Comparing methods with experiment: volume

Ba3Sb2O6 (P-1)
- experiment: 20.26 Å³/atom (diffraction)
- calculated, HSE06: 20.55 Å³/atom
- calculated, r2SCAN: 20.36 Å³/atom

Tl2Hg3Se4 (C2/c)
- experiment: 27.26 Å³/atom (293 K, diffraction)
- calculated, LDA: 25.62 Å³/atom
- calculated, PBEsol: 27.12 Å³/atom
- calculated, PBE: 31.76 Å³/atom

BaNd2Ti3O10 (P21/m)
- experiment: 12.99 Å³/atom (diffraction)
- calculated, PBE+D3: 13.07 Å³/atom
- calculated, PBE: 13.38 Å³/atom
- calculated, revPBE+D3: 13.08 Å³/atom

B31 RhGe
- experiment: 15.01 Å³/atom (diffraction)
- calculated, r2SCAN: 15.11 Å³/atom
- calculated, HSE06: 14.82 Å³/atom
- calculated, PBEsol: 14.83 Å³/atom

C8H14 (P21/c)
- experiment: 8.99 Å³/atom (150 K, diffraction)
- calculated, r2SCAN+rVV10: 8.22 Å³/atom

(C10H10N2I)(PF6) (C2/m)
- experiment: 12.15 Å³/atom (100 K, diffraction)
- calculated, r2SCAN+D3(BJ): 11.75 Å³/atom
- calculated, PET-OMAD-S+D3(BJ) (machine-learned potential): 11.48 Å³/atom
- calculated, r2SCAN+rVV10+SOC: 11.56 Å³/atom

BaAu2Sn2 (P4/nmm)
- experiment: 25.76 Å³/atom (273 K, diffraction)
- calculated, PBEsol: 25.6 Å³/atom
- calculated, PET-OMat-S (machine-learned potential): 27.24 Å³/atom
- calculated, r2SCAN: 26.32 Å³/atom

PbCO3 (Pnma)
- experiment: 13.50 Å³/atom (diffraction)
- experiment: 13.54 Å³/atom (diffraction)
- calculated, PET-OMAD-S (machine-learned potential): 14.69 Å³/atom
- calculated, PBE: 15.47 Å³/atom